First-principles data

1. triclinic MgSrLi2F6 (P1, #1): an optimally tuned hybrid with spin-orbit coupling computed band-gap energy 12.63 eV
2. thenardite-type Cd2SiO4: DFT-r2SCAN computed band-gap energy 2.18 eV
3. tetragonal Li4Si3O8 (I-4, #82): DD-r2SCANH computed band-gap energy 9.32 eV
4. monoclinic MgAlH8B (P2, #3): DFT-HSE06 computed band-gap energy 4.40 eV
5. Mg3ZnO3F2 (P3m1): r2SCAN+rVV10 computed band-gap energy 4.23 eV
6. hexagonal TiBaSe3 (P63mc, #186): DFT-HSE06 computed band-gap energy 0.09 eV [expt.: TiBaSe3 (P31c): band gap = 0.2 eV (lowest absorption edge in polarised infrared transmission)]
7. LaGdO2Br2 (P4mm): r2SCAN+rVV10 computed band-gap energy 4.26 eV
8. tetragonal MgCs2F4 (I4/mmm, #139): GW (G0W0 from r2SCAN) computed band-gap energy 10.36 eV